Calculated properties

compound & symmetry & system & functional & remark & magnetization M [Bohr magnetons per atom] & measured \\
\hline
CoSe & P63/mmc & - & revPBE & doubtful & 0.15 & - \\
Fe2PtPdNi8 & Pm & -1.5% uniaxial strain along [001] & PBE & - & 0.95 & - \\
Na4MgNi3F12 & Cmmm & - & r2SCAN & - & 0.10 & - \\
cubic Fe$_3$Sn & Fm$\bar{3}$m & - & PBEsol & - & 1.64 & Fe3Sn (P63/mmc): saturation moment per atom 1.7 μB (single crystal, 2 K, SQUID magnetometry) \\
cubic Lu$_2$Ni$_{21}$B$_6$ & Fm$\bar{3}$m & - & PBE & - & 0.00 & - \\
trigonal MnVOF$_5$ & P3$_1$ & - & r2SCAN & - & 0.62 & - \\
tetragonal Pb$_2$ZrRuO$_6$ & I4/m & - & optB88-vdW & - & 0.20 & - \\
cubic cupric chromite & - & - & r2SCAN & - & 0.71 & CuCr2O4 (spinel): saturation moment per atom 0.071 μB \\
NbTiO4 & I-4m2 & - & r2SCAN & - & 0.13 & - \\
hexagonal manganese monoselenide & P6$_3$/mmc & - & PBE & not the ground state & 2.17 & - \\
tetragonal PMnO$_3$ & P4mm & - & rev-vdW-DF2 & not the ground state & 0.00 & - \\
YVSe2Te2 & P-6m2 & - & PBE+D3(BJ) & not the ground state & 0.28 & - \\
tetragonal WFeCu$_2$Sb$_2$ & P4mm & - & PBE & - & 0.00 & - \\
Cu5FeO4 & Aea2 & - & r2SCAN & - & 0.00 & - \\
monoclinic Ba$_2$CaV$_3$O$_9$ & C2/m & - & r2SCAN & - & 0.20 & - \\
hexagonal iron palladium & P6$_3$/mmc & - & PBE & - & 1.61 & FePd (alloy, Fm-3m): saturation moment per atom 1.685 μB (magnetic induction) \\
orthorhombic sodium ferrate(V) & Pmn2$_1$ & biaxial ε$_∥$ = +0.8%, (001) plane & LDA+U & - & 0.38 & - \\
orthorhombic FePtPdNi & Pmmm & biaxial ε$_∥$ = +2.4%, (100) plane & PBE & - & 1.18 & - \\
tetragonal Cr$_2$MnFe & P4/mmm & - & LDA & - & 0.59 & - \\
tetragonal Fe$_4$Co$_5$Ni & P4/mmm & -3% [100] uniaxial strain & r2SCAN & - & 2.11 & - \\
orthorhombic LaMnSi$_2$ & Cmcm & - & LDA & - & 0.41 & net moment 0.45 μB/atom (extrapolated to infinite field, at 4.2 K, by magnetic measurements, on a polycrystal) \\
HfVSe$_4$ & - & freestanding sheet & PBEsol & - & 0.19 & - \\
hcp nickel & - & -1.6% [1$\bar{1}$00] uniaxial strain & PBEsol & - & 0.64 & unstrained Ni (Fm-3m): saturation moment per atom 0.6 μB (bulk) \\
MnP & P63/mmc & - & rSCAN & not the ground state & 1.46 & MnP (B31, Pnma): saturation moment per atom 0.6 μB (2S per Mn from saturation magnetization) \\